First-principles data

Within GFN1-xTB (tight binding), Ga4SbP3 (space group P-43m) (on the lattice of Al4SbP3) is found to have a bulk modulus K of 98 GPa.
A sheet of MoW3S2Se6 (+1% biaxial strain in its plane) was studied in HSE06@PBE, where its computed band-gap energy equals 2.0 eV.
Within PET-OMat-S+D3(BJ) (machine-learned potential), In₄Se₃S (space group P6̄m2, No. 187) is found to have an E_form of -0.5 eV atom⁻¹.
Within DFT-PBEsol, a nanosheet of PbBi₂Se₄ (ΔL/L_0 = +3% along the in-plane direction orthogonal to a shortest lattice vector, other dimensions clamped) is found to have an electron band mass of 0.11 m₀.
Pt₄SiGe₃ (space group Pm, No. 6) (+3% biaxial strain in (100), no Poisson relaxation) was studied in optB88-vdW, where its density of states within about 0.2 eV of the Fermi energy equals 0.347 states/eV per atom, its energy relative to the unstrained structure equals 24.54 meV/atom and its mean biaxial stress (tension positive) equals 6.954 GPa.
BaCaHf₂O₆ (space group P4/mmm, No. 123) was studied in MACE-MPA-0 (machine-learned potential), where its E_form equals -3.5 eV atom⁻¹.
Within DFT (LDA), Al₄Se₃S (space group P3m1, No. 156) is found to have a directionally averaged hole effective mass (harmonic mean) of 0.478 m₀.
Within DFT-r2SCAN, bcc wolfram is found to have a cell volume per atom of 16 Å³ per atom. Measurements on it find a volume of 15.85 Å³/atom (diffraction).